First-principles data

When a neutral vacant O site in NbSnO4 (Cm) (O-rich growth conditions) is calculated with DFT-r2SCAN, the defect formation energy is 2.58 eV.

When an isolated As solute atom in Ni7CoSi8 (P-1) is calculated with DFT-r2SCAN, the solution enthalpy ΔH_sol of arsenic is 0.35 eV, the arsenic solution energy E_sol at saturation is 0.52 eV and the misfit volume of As is 3.5 Å^3.

When Cr4CaC4 (I4/m) is calculated with revTPSS, the volume per atom is 10.6 Å³/atom.

We ran r2SCAN+U on β-CrPO4 (Cmcm) and found that its volume per atom is 10.3 Å³/atom. In experiments on CrPO4 (Imma), the volume is 11.74 Å³/atom (diffraction).

When the Ni interstitial in zinc telluride (ZnTe) (P6422) is calculated with the study of a defect in HSE06 (with r2SCAN+rVV10's lattice and size correction), the donor ionisation energy EC − ED calculated with HSE06 is 0.45 eV and the deepest defect energy level above the VBM or below the CBM, whichever is closer (DFT-HSE06) is 0.45 eV.

We ran DFT-PBEsol on a Zn2Ti4O(111) slab (C2/m) and found that its E_vac − EF is 4.19 eV.

When CsSnI3 (Pnma) is calculated with DFT-HSE06, the volume per atom is 46.4 Å³/atom. In experiments on CsSnI3 (Pnma), the volume is 43.59 Å³/atom (300 K, diffraction).

We ran DFT-r2SCAN on Al2NiNd (Cmcm) and found that its heat of formation is -0.63 eV per atom.